DFT results

PBEsol predicts that CoSnSb (F4̄3m, cubic) (remark: without LO-TO splitting) has a highest zone-center phonon frequency of 173 cm-1. HSE12s gives Pd2Ni4AgAuSn4 (Immm) a density of states within about 0.4 eV of the Fermi level of 0.313 states/eV per atom. r2SCAN+D4 predicts that Sr₂P₂O₇ (C2/m, monoclinic) (+3.38% shear strain between [001] and [010]) has a lowest optical phonon at the zone centre (negative if imaginary) of 41.53 cm⁻¹, a mean electronic relative permittivity of 2.577 and a long-wavelength refractive index (mean over directions) of 1.605. RS-DDH predicts that Ga5NP4 (I-4) has a calculated band gap of 2.2 eV. PBEsol gives SnHg₂Zn₂Te₅ (R3m, rhombohedral) a formation energy of -0.2 eV/atom. PBEsol predicts that TlInCd2F4Cl2 (I4mm) (at 2 GPa) (remark: without LO-TO splitting) has a highest zone-center phonon frequency of 429 cm-1. r2SCAN predicts that Mn₂CoIn (F4̄3m, cubic) (-1% biaxial strain in the (111) plane) (remark: not the ground state) has a density of states within about 0.2 eV of the Fermi level of 0.721 states/eV per atom, a mean Fermi velocity of 3.296 10⁵ m/s, a spin polarisation near the Fermi level of -44.84 %, a largest spin moment on one atom of 3.780 μB, an energy relative to the unstrained cell of 1.717 meV/atom and a mean in-plane stress, positive in tension of -2.119 GPa. PBEsol gives TiHfAu (P4/nmm, tetragonal) (remark: without LO-TO splitting) a highest zone-center phonon frequency of 234 cm-1. r2SCAN predicts that Cs2CaCdP2 (P-4m2) has a formation energy of -0.8 eV/atom. r2SCAN gives Ti₅S₄ (I4/m, tetragonal) a density of states within about 0.2 eV of the Fermi level of 0.779 states/eV per atom. PBEsol predicts that CuSn (P2₁/m, monoclinic) has a lowest optical phonon at the zone centre (negative if imaginary) of 85.27 cm⁻¹. In experiments on Li5GaO4 (Pbca), the volume is 9.60 Å³/atom (diffraction). r2SCAN predicts that Li₅GaO₄ (P2/m, monoclinic) has a volume of 8 Å³/atom. HSE12s predicts that Al₅PBi₂Sb₂ (R3m, rhombohedral) has a volume of 28 Å³/atom. rVV10 gives H₂As₂ZrO₆ (P3̄, trigonal) a volume of 13 Å³/atom. SCAN predicts that ScIn4N5 (I-4m2) has a calculated band gap of 0.5 eV. LDA predicts that Na₂AuCuTe₂ (P6̄m2, hexagonal) (remark: doubtful: it includes the strain energy of another functional's geometry) has a formation energy of -0.4 eV/atom.